Computed values

With DFT (PBEsol), we obtain for the (010) surface of Y3Ir (space group Pnma) (4.6 Å film) an E_vac − EF of 2.8 eV.

With PET-MAD-S 1.6 (machine-learned potential), we obtain for Fr₉Bi₂Sb (space group No. 71) (remark: doubtful: it relaxed to a cell whose proportions differ from the given one's by over 8%) a GH of 4.96 GPa, a VRH Young's modulus of 13.20 GPa, a highest phonon frequency at q = 0 for the cell used in the calculation of 78.48 cm-1, a Hill-averaged Poisson ratio of 0.332, a longitudinal sound velocity vl (polycrystalline) of 1.822 km/s and a speed of sound (shear waves, polycrystal) of 0.914 km/s.

With r2SCAN meta-GGA, we obtain for La₃NiBi (space group No. 166) a DOS within ~0.4 eV of EF of 1.054 states/eV per atom.

With MS0, we obtain for a (001) slab of MgTl₂Cl₄ (space group No. 12) (15.1 Å film) a calculated energy band gap of 3.9 eV.

With r2SCAN+D3(BJ), we obtain for a neutral Zn vacancy (site 1 of 6) in MgZn6O7 (space group R3m) (42-atom cell, from the pure elements) (remark: doubtful: it includes the strain energy of another functional's geometry) a formation energy of 6.2 eV.

With HSE06 hybrid DFT, we obtain for a neutral Al antisite on the Au site in Au₂AgAl (space group No. 123) (32-atom cell) a DOS within ~0.4 eV of EF of 0.246 states/eV per atom.

Calculations on a Pb atom occupying an In lattice site (site 2 of 3) in In₃Ga₄AlN₈ (space group No. 160) (1 in 9) with DFT-LDA (remark: doubtful) yield a cell spin magnetic moment of 0.000 μ_B and a maximum local spin moment of 0.000 μ_B.

Calculations on a neutral H interstitial in YSc2Zn (space group P4mm) (32-atom cell, from the pure elements) with r2SCAN+SOC (remark: doubtful: it includes the strain energy of another functional's geometry) yield a formation energy of -1.2 eV.

Calculations on the (110) surface of TiRuPtAl (space group P4mm) (6.6 Å film) with HSE06 hybrid DFT (remark: doubtful: it includes the strain energy of another functional's geometry) yield a surface energy γ of 1.8 J/m².

With r2SCAN+D3(BJ), we obtain for Hf3TiS5Se3 (space group Cm) a calculated largest gap near EF of 0.600 eV and a calculated energy separation between the highest filled and lowest empty states of 0.600 eV.

Calculations on LiUBO₅ (space group No. 14) with DFT (PBEsol) yield a calculated largest gap near EF of 2.130 eV and a calculated energy separation between the highest filled and lowest empty states of 2.130 eV.

Calculations on a vanadium atom occupying a Pt lattice site in Pt₂B (space group No. 194) (1 in 16) with rev-vdW-DF2 yield a DOS within ~0.4 eV of EF of 0.549 states/eV per atom, a spin polarisation of the electronic states near the Fermi level of 10.63 %, a cell spin magnetic moment of 2.251 μ_B and a maximum local spin moment of 1.716 μ_B.

Calculations on a (11-20) slab of NiCuAl₃ (space group No. 160) (6.9 Å film) with mBEEF (remark: doubtful) yield a DOS within ~0.2 eV of EF of 0.444 states/eV per atom.

With B3PW91, we obtain for SnPbSi₄Ge₆ (space group No. 5) (remark: doubtful: it includes the strain energy of another functional's geometry) an E_mix (ref. SnSi₂Ge₃ and PbSi₂Ge₃, both C2221) of 0.845 meV atom⁻¹.

With r2SCAN meta-GGA, we obtain for Si substituting for Ga (site 3 of 3) in ScCu4Ga3O8 (space group P2/m) (1 in 6) an a-axis lattice constant of 5.216 Å, a lattice parameter b of 3.017 Å, a cell parameter along the c axis of 11.47 Å, a mean dopant–neighbour distance over the 6 closest atoms of 1.842 Å and a relative change in mean atomic volume of -0.583 %.

Calculations on Cu₈Ge (space group No. 139) with MACE-MPA-0 (machine-learned potential) yield an average volume per atom of 12 Å3/atom.

With SCAN+rVV10, we obtain for Sr₅Ga₂ (space group No. 15) (remark: doubtful: it includes the strain energy of another functional's geometry) a heat of formation of -0.3 eV/atom.

With HSE06 hybrid DFT, we obtain for a Pd atom occupying a Mg lattice site in Mg₂PN₃ (space group No. 36) (1 in 12) a calculated largest gap near EF of 2.596 eV and a calculated energy separation between the highest filled and lowest empty states of 2.596 eV. Experimentally, undoped Mg2PN3 (Cmc21) has an optical gap of 5.0 eV (at an unstated temperature, by diffuse reflectance spectroscopy).

Calculations on a (10-10) slab of CaSnN₂ (space group No. 166) (9.5 Å film) with r2SCAN meta-GGA yield an electron affinity (EA) of 4.7 eV.

Calculations on a (110) slab of NbPdGa (space group No. 107) (6.1 Å film) with HISS (remark: doubtful: it includes the strain energy of another functional's geometry) yield a surface energy γ of 2.0 J/m².

With DFT (PBEsol), we obtain for a neutral Co vacancy in Co4PdSe8 (space group I-4m2) (26-atom cell) a DOS within ~0.4 eV of EF of 0.578 states/eV per atom.

Calculations on the (100) surface of monoclinic HfO2 (space group P21/c) (5.0 Å film) with r2SCAN meta-GGA yield an electron affinity (EA) of 3.5 eV. Experiment gives HfO2 (phase not stated) an electron affinity of 2.7 eV.

With rMS-RPBEl, we obtain for the (010) surface of MgY3Pd2CuAl2 (space group Amm2) (18.5 Å film) (remark: doubtful: it includes the strain energy of another functional's geometry) a surface energy γ of 1.4 J/m².

With HSEsol, we obtain for Y₄SnTe₄ (space group No. 12) a DOS within ~0.4 eV of EF of 0.085 states/eV per atom.

Calculations on a 2D sheet of NbMo₃S₄Se₄ with DFT (PBEsol) yield an E_vac − EF of 5.6 eV.

With HSEsol, we obtain for a (001) slab of Sr₃SeTe₂ (space group No. 71) (13.8 Å film) a calculated energy band gap of 2.2 eV.

Calculations on SbP (space group No. 2) with rVV10 yield an a-axis lattice constant of 3.252 Å, a lattice parameter b of 5.648 Å and a cell parameter along the c axis of 6.259 Å.

With r2SCAN meta-GGA, we obtain for ErAuSn (space group P63mc) a calculated energy band gap of 0.0 eV.

With r2SCAN meta-GGA, we obtain for a (001) slab of ZrAg₄ (space group No. 71) (7.3 Å film) a DOS within ~0.2 eV of EF of 0.446 states/eV per atom.

With PBEsol+DMFT, we obtain for a Pt atom occupying a Mn lattice site in MnAl (space group No. 221) (12.5% Pt) a largest screened d-shell local moment in the paramagnetic phase of 2.653 μ_B and a largest equal-time local magnetic moment of any d shell of 3.008 μ_B.

Calculations on Ru₂Ni₃Al₅ (space group No. 65) with GAM (remark: doubtful: it includes the strain energy of another functional's geometry) yield a heat of formation of -0.7 eV/atom.

Calculations on the (11-20) surface of KScS2 (space group R-3m) (7.6 Å film) with r2SCAN meta-GGA yield an ionization potential of 4.9 eV.